Task: estimate the PBEsol result for HfWO₅ (Pm, no. 6) ((100)-plane biaxial strain: +3%).
Answer: E(ε) − E(0) 15.06 meV atom⁻¹ and average in-plane stress (tensile positive) 5.923 GPa

Task: estimate the Stillinger-Weber (force field) result for Cd₃HgZn₂S₆ (Cm, no. 8) (uniaxial [100] strain of +1.2%).
Answer: average volume per atom 23.2 Å^3/atom

Task: estimate the EAM (force field) result for B11 TiAg (uniaxial [001] strain of +0.75%).
Answer: average volume per atom 17.7 Å^3/atom
Experimentally, unstrained TiAg (P4/mmm) has a volume of 17.17 Å³/atom (diffraction).

Task: estimate the LDA result for cadmium(II) chloride (R3̄m, no. 166) ((0001)-plane biaxial strain: +2%).
Answer: average volume per atom 23.9 Å^3/atom
In experiments on unstrained CdCl2 (R-3m), the volume is 24.94 Å³/atom (diffraction).

Q: What does SevenNet-l3i5 (machine-learned potential) give for CsSbP₂ (Fd3̄m, no. 227)?
A: The average volume per atom is 42.9 Å^3/atom.

Task: estimate the PBE result for PtNi₂TeO₆ (R3, no. 146) (uniaxial [112̄0] strain of -0.8%).
Answer: computed VBM–CBM gap 0.41 eV

Task: estimate the PBE result for PdTeSe (P2₁/c, no. 14) (uniaxial [001] strain of -0.8%).
Answer: near-Fermi-level density of states (DOS, window half-width ≈ 0.4 eV) 0.550 states/eV per atom, E(ε) − E(0) 0.243 meV atom⁻¹ and σ (uniaxial, tension positive) -0.342 GPa

Task: estimate the PBE result for rock-salt mercuric selenide (remark: doubtful: it includes the strain energy of another functional's geometry).
Answer: ΔEf -0.04 eV/atom
Experiment gives HgSe (F-43m) a formation enthalpy of -59.5 kJ/mol (298 K).

Task: estimate the r2SCAN result for Li₅V₈O₁₆ (P1̄, no. 2).
Answer: largest atomic spin magnetic moment 1.740 Bohr magnetons

Q: What does GFN1-xTB (tight binding) give for InGa₃Al₃P₇ (Cm, no. 8)?
A: The average volume per atom is 22.4 Å^3/atom.

Q: What does PBEsol give for TaTi₃Si₄ (Pmmm, no. 47)?
A: The near-Fermi-level density of states (DOS, window half-width ≈ 0.2 eV) is 0.571 states/eV per atom.

Task: estimate the SevenNet-0 (machine-learned potential) result for vanadium monoboride (Fm3̄m, no. 225).
Answer: ΔEf -0.37 eV/atom
Experimentally, VB (Cmcm) has a formation enthalpy of -138.49 kJ/mol (298 K).

Q: What does PBEsol give for hafnium dioxide (P4₂/nmc, no. 137) ((001)-plane biaxial strain: -1.2%) (remark: doubtful)?
A: The E(ε) − E(0) is 6.349 meV atom⁻¹.

Q: What does PBE give for CoTi (Pm3̄m, no. 221) (remark: without LO-TO splitting)?
A: The highest-frequency Γ mode without LO–TO splitting is 229 cm^-1.

Q: What does PBE give for LaAg₃Si₂ (P6/mmm, no. 191)?
A: The average volume per atom is 20.0 Å^3/atom.

Task: estimate the LDA result for CsAgMgSe2 (P-4m2).
Answer: lowest zone-centre optic mode frequency (negative when imaginary) -64.07 cm^-1

Q: What does LDA give for KSc₃VP₄ (P4̄3m, no. 215)?
A: The near-Fermi-level density of states (DOS, window half-width ≈ 0.2 eV) is 1.130 states/eV per atom.

Task: estimate the PBEsol result for Mn₂Fe₃Co₇ (Fmmm, no. 69) (remark: doubtful).
Answer: near-Fermi-level density of states (DOS, window half-width ≈ 0.4 eV) 1.365 states/eV per atom, spin polarization near the Fermi level -11.98 % and largest atomic spin magnetic moment 2.281 Bohr magnetons

Task: estimate the PBE result for Zn₂InVAs₄ (I4̄, no. 82).
Answer: volumetric mass density 5.070 g/cc, mean nearest-neighbour distance 2.446 Å, lattice parameter a 5.842 Å, unit-cell parameter c 11.44 Å and ⟨d⟩ from the Zn site to its 4 NNs 2.507 Å

Q: What does PBEsol give for aluminium antimonide (Pmmn, no. 59) ((100)-plane biaxial strain: +0.8%)?
A: The near-Fermi-level density of states (DOS, window half-width ≈ 0.2 eV) is 0.484 states/eV per atom, the mean Fermi velocity ⟨vF⟩ is 7.410 10⁵ m/s, the E(ε) − E(0) is 1.077 meV atom⁻¹ and the average in-plane stress (tensile positive) is 0.716 GPa.

Q: What does PBEsol give for B2 RuAl (Pm-3m) (+2.4% uniaxial strain along [110])?
A: The lowest zone-centre optic mode frequency (negative when imaginary) is 297.0 cm^-1.

Q: What does PBE give for a sheet of MoReSe3S (+2.4% uniaxial strain along a shortest lattice vector)?
A: The near-Fermi-level density of states (DOS, window half-width ≈ 0.2 eV) is 0.542 states/eV per atom.

Q: What does SevenNet-l3i5+D3(BJ) (machine-learned potential) give for SnGeSi₂O₈ (Cmm2, no. 35) (uniaxial [100] strain of -3%)?
A: The E(ε) − E(0) is 11.63 meV atom⁻¹ and the σ (uniaxial, tension positive) is -13.54 GPa.

Task: estimate the SevenNet-l3i5 (machine-learned potential) result for Y2TaNbO8 (C2) (+2% biaxial strain in the (001) plane).
Answer: E(ε) − E(0) 5.082 meV atom⁻¹ and average in-plane stress (tensile positive) 2.860 GPa

Task: estimate the PBEsol result for ordered Zr₀.₅Ti₀.₅Si (Pmn2₁, no. 31) (uniaxial [010] strain of -1.5%) (remark: doubtful: the average over energy may be far from the value at the Fermi level itself, and can even change the other way).
Answer: near-Fermi-level density of states (DOS, window half-width ≈ 0.2 eV) 0.285 states/eV per atom

Q: What does PBE give for beryllium dihydride (P3₁21, no. 152)?
A: The ΔEf is -0.03 eV/atom.
Experimentally, BeH2 (phase not stated) has a formation enthalpy of -19 kJ/mol, or -0.0656 eV/atom (298 K).

Q: What does GFN1-xTB (tight binding) give for a two-dimensional (2D) nanosheet of ordered W₀.₅Mo₀.₅S₂ (uniaxial strain εxx = +1.5%, x ∥ shortest lattice vector)?
A: The harmonic mean of the directional hole effective masses is 1.108 mₑ, the E(ε) − E(0) is 1.976 meV atom⁻¹ and the uniaxial membrane stress (negative in compression) is 1.358 N/m.

Q: What does optB88-vdW give for WSiC₂ (R3m, no. 160) (remark: doubtful: it includes the strain energy of another functional's geometry)?
A: The ΔEf is 0.21 eV/atom.

Task: estimate the PBEsol result for Ce₃ZrO₈ (P4/mmm, no. 123) (P4/mmm starting geometry).
Answer: lattice parameter a 3.753 Å, unit-cell parameter c 10.66 Å, volumetric mass density 7.069 g/cc, mean nearest-neighbour distance 2.289 Å and min. NN distance for Zr 2.247 Å

Q: What does LDA give for a two-dimensional (2D) nanosheet of SnPtSe₄ (-2% equibiaxial in-plane strain)?
A: The electron affinity χ is 4.86 eV.

Q: What does PET-MAD-S 1.6 (machine-learned potential) give for TiGe₂O₆ (C2, no. 5) ((001)-plane biaxial strain: +0.75%)?
A: The average volume per atom is 15.4 Å^3/atom.

Task: estimate the PBE result for Sr₂MgGe₂O₇ melilite (uniaxial [001] strain of +1%) (remark: doubtful).
Answer: harmonic mean of the directional hole effective masses 5.622 mₑ